First-principles data

With LDA, we obtain for ZnAu3 [P4/mmm] a volume of 16 Å³ per atom. As measured, ZnAu3 (Cmce) has a volume of 16.26 Å³/atom (diffraction).
Calculations on C40 CrSi2 [P6222] (under 15 GPa pressure) with LAK yield a volume of 11 Å³ per atom. Measurements on CrSi2 (P6422) at ambient pressure find a volume of 12.02 Å³/atom (diffraction).
With PBEsol, we obtain for Cu2Ir [Immm] a volume of 12 Å³ per atom.
Calculations on ordered PbGe0.5Sn0.5 [P3m1] with PET-OMat-S (machine-learned potential) yield a volume of 37 Å³ per atom.
Calculations on beta-Mg2Si ((111) plane strained biaxially by +1%) with SevenNet-0+D3(BJ) (machine-learned potential) yield a volume of 21 Å³ per atom. Experimentally, unstrained Mg2Si (Fm-3m) has a volume of 21.34 Å³/atom (diffraction).
Calculations on Cu3PtCa2 [R-3m] with HSE06 yield a volume of 18 Å³ per atom.
Calculations on Pb2PtCaO6 [Cmmm] (under 2.5 GPa pressure) with PBEsol yield a volume of 14 Å³ per atom.
With r²SCAN, we obtain for NiAs-type SnAu a volume of 23 Å³ per atom. Experiment gives it a volume of 22.35 Å³/atom (diffraction).
With LDA, we obtain for kesterite ZnAg2GeSe4 a volume of 23 Å³ per atom.
With LDA, we obtain for PbF4 [I4/mmm] ((001) plane strained biaxially by +1.5%) a volume of 14 Å³ per atom. In the lab, unstrained PbF4 (I4/mmm) shows a volume of 14.48 Å³/atom (diffraction).
With PET-OMat-S (machine-learned potential), we obtain for PrCoCuB2 [F222] a volume of 13 Å³ per atom.
With PBE0, we obtain for SnHgAs2 [I-42d] a volume of 28 Å³ per atom.
Calculations on InAl3P3As [Pmm2] with LDA yield a volume of 22 Å³ per atom.
Calculations on Ti2PtNiSi2 [Pmn21] with MACE-MPA-0 (machine-learned potential) yield a volume of 14 Å³ per atom.
With PBEsol, we obtain for NbScMg2O6 [Fm-3m] a volume of 12 Å³ per atom.
Calculations on Al3CoTa2 [R-3m] with mBEEF yield a volume of 14 Å³ per atom.
With PET-OMAD-S (machine-learned potential), we obtain for Nb2BAs [P63/mmc] a volume of 15 Å³ per atom.
Calculations on Zn2CdTe3 [Cmc21] with r2SCAN+D3(BJ)-ATM yield a volume of 30 Å³ per atom.
Calculations on GeSi3 [P-4m2] with PBEsol yield a volume of 21 Å³ per atom.
Calculations on PbLiNa2 [F-43m] with r2SCAN+rVV10 yield a volume of 25 Å³ per atom.
With LDA, we obtain for YVO4 [I41/amd] a volume of 13 Å³ per atom. Experimentally, it has a volume of 13.28 Å³/atom (diffraction).
With vdW-DF2, we obtain for Mg2SiO4 [P-3m1] (uniaxially strained by +3.6% along [11-20]) a volume of 11 Å³ per atom. Experimentally, unstrained Mg2SiO4 (Pnma) has a volume of 10.37 Å³/atom (295 K, diffraction).
Calculations on NbBiO5 [P4/n] with PET-OMat-S (machine-learned potential) yield a volume of 15 Å³ per atom.
With LDA, we obtain for AuCs2As [Cmcm] ((001) plane strained biaxially by +1.5%) (remark: doubtful: it relaxed to a cell whose proportions differ from the given one's by over 8%) a volume of 32 Å³ per atom.